HSEsol gives YSc7In8Se16 [C2/m] a volume of 25.0 Å^3/atom.

HSE06 predicts that HfTi3O8 [P2/c] has a volume of 10.7 Å^3/atom.

r2SCANh gives Tl4PbTe3 [I4/mcm] a volume of 33.4 Å^3/atom. Experiment gives it a volume of 31.96 Å³/atom (diffraction).

r2SCAN+rVV10 predicts that ordered Cd₀.₅Zn₀.₅SnSb₂ [I4̄, #82] has a volume of 32.7 Å^3/atom.

r²SCAN predicts that ScTi₂Pb [Cmcm, #63] has a volume of 21.0 Å^3/atom.

r2SCAN+rVV10 predicts that ScTaC₂ [R3̄m, #166] has a volume of 11.6 Å^3/atom.

r²SCAN gives Pd₆Au₅As [Immm, #71] a volume of 16.1 Å^3/atom.

r²SCAN gives germanium difluoride (GeF₂) [P2₁2₁2₁, #19] a volume of 16.3 Å^3/atom. Experimentally, it has a volume of 16.73 Å³/atom (diffraction).